Calculated properties

According to vdW-DF-cx, intermetallic HfMn2Ga5 in #139 (magnetic ordering: ferromagnetic) (remark: doubtful: it includes the strain energy of another functional's geometry) has an energy of formation of -0.2 eV/atom.
According to PBEsol+SOC, manganese rhodium antimonide (Mn2Rh3Sb) in #164 has a computed band gap of 0.0 eV.
At the DFT-HSE06 level, barium tantalum sulfide (BaTa2S6) in #12 shows a lattice constant a of 11.85 Å, a lattice constant b of 4.715 Å, a lattice constant c of 9.402 Å, a density of 4.734 g/cm³, a mean distance to the nearest neighbour of 2.405 Å and a β of the conventional cell of 112.5 °.
At the DFT-PBEsol level, gold cadmium aluminum telluride (AuCd2AlTe4) in #121 shows a lowest optical phonon at the zone centre (negative if imaginary) of 26.33 cm⁻¹.
At the GFN1-xTB (tight binding) level, SnSi4C5 in #160 shows a volume of 12 Å³/atom.
At the DFT-PBEsol level, Sr2CaAsPO8 in #160 shows a median energy of the optical transitions of 10.39 eV.
At the SOGGA11-X level, lithium aluminum oxide (LiAlO2) in #39 shows a computed band gap of 7.5 eV.
According to DFT-PBEsol, cubic inverse perovskite Ca3GeO (under 1 GPa) has a reflectance at 589 nm of 37.92 %, a refractive index at 589 nm of 3.308, an extinction coefficient at 589 nm of 1.660, a refractive index at 193 nm of 1.192 and an extinction coefficient at 193 nm of 1.487.
According to rev-vdW-DF2, VPt3Se6Te2 in #156 (under uniaxial strain of -2% in the [11-20] direction) has a net moment of 0.1 μB/atom.
At the DFT-HSE06 level, Ni6Ag2Sn4BiSb in #1 shows a computed band gap of 0.0 eV.
At the DFT-PBEsol level, Hf2VS2Se4 in #164 (+1.6% axial strain along [0001] at fixed cross-section) shows a net moment of 0.1 μB/atom.
According to r2SCAN+SOC, intermetallic ZrTaMo6 in #38 has a volume of 16 Å³/atom.
Experiment gives PtTe (P63/mmc) a volume of 19.93 Å³/atom (diffraction). According to MACE-MPA-0 (machine-learned potential), platinum telluride (PtTe) in #84 has a volume of 25 Å³/atom.
At the DFT-PBEsol level, neptunium iron silicide (NpFe2Si2) in #139 (ε_biax = +4.5% in the (001) plane, all other strains zero) shows a lowest optical phonon at the zone centre (negative if imaginary) of 78.51 cm⁻¹.
At the DD-r2SCANH level, C6H10INO2 in #2 (under 8 GPa) shows a computed band gap of 6.2 eV.
At the N12-SX level, indium aluminum sulfide (InAl3S4) in #186 (+1% (0001) biaxial strain) shows a computed smallest direct gap of 3.248 eV.
According to DFT-HSE06, Mn4Co8ZnIn3 in Pm-3m (-1% biaxial strain in the (110) plane) has a computed band gap of 0.0 eV.
According to N12, zirconium niobium indium carbide (Zr3NbIn2C2) in #156 has a volume of 17 Å³/atom.
At the DFT-PBEsol level, intermetallic Ru2CoAl4 in #123 shows a volume of 14 Å³/atom.
In experiments on unstrained CaTiO3 (perovskite, orthorhombic, Pnma), the refractive index is 2.4 (at 589 nm, mean index). According to G0W0+BSE, tetragonal CaTiO3 perovskite (under uniaxial strain of +1.6% in the [100] direction) has a binding energy of the lowest direct exciton of 0.479 eV and a refractive index at 589 nm with excitons of 2.440.
According to AM05, chromium silver sulfide (Cr2AgS4) in #227 (noncollinear tetrahedral spin configuration) has a net moment of 0.0 μB/atom.
At the TPSS level, Cs4RbKAs2 in P-6m2 (on the lattice of Cs4RbKSb2) shows a density of states within about 0.2 eV of the Fermi level of 0.745 states/eV per atom.
At the PET-MAD-S 1.6 (machine-learned potential) level, MgAu2GeSe4 in #121 shows a lowest optical phonon at the zone centre (negative if imaginary) of -38.13 cm⁻¹.
According to optB86b-vdW, intermetallic UCo2 in #227 has a spin polarisation near the Fermi level of 26.44 % and a largest spin moment on one atom of 0.872 μB.
In the lab, CrSi (P213) shows a volume of 12.33 Å³/atom (diffraction). At the OFR2 level, FeSi-type CrSi shows a volume of 12 Å³/atom.
Measurements on ZrNiGe (Pnma) find a = 6.553, b = 3.883, c = 7.36 Å (quoted from experiment, on the paper's own axes). According to DFT-r2SCAN, zirconium nickel germanide (ZrNiGe) in #62 (under uniaxial strain of +1% in the [100] direction) has a lattice constant a of 6.625 Å, a lattice constant b of 3.867 Å, a lattice constant c of 7.316 Å, a density of 7.887 g/cm³, a mean distance to the nearest neighbour of 2.521 Å and a shortest distance from Ni to its first shell of neighbours of 2.403 Å.
At the r2SCAN+rVV10 level, Cu2ZnSnS2Se2 in Fmm2 (remark: doubtful: the gap is so narrow that the bands may be crossed or inverted) shows a computed band gap of 0.1 eV.
At the DFT-HSE06 level, intermetallic NiAgCu6 in #10 shows a computed band gap of 0.0 eV.
According to MACE-MPA-0 (machine-learned potential), BaCaSnBiO6 in #216 (remark: without LO-TO splitting) has a top optical phonon of 692 cm-1.
According to DFT-PBEsol, intermetallic BaSrGa4 in #10 (remark: doubtful: it relaxed to a cell whose proportions differ from the given one's by over 8%) has an energy of formation of -0.5 eV/atom.
According to MACE-MPA-0 (machine-learned potential), LaGeNO2 in #51 has a lowest optical phonon at the zone centre (negative if imaginary) of -150.4 cm⁻¹.
At the vdW-DF-cx level, chromium nickel fluoride (CrNiF6) in #148 shows a net moment of 0.0 μB/atom.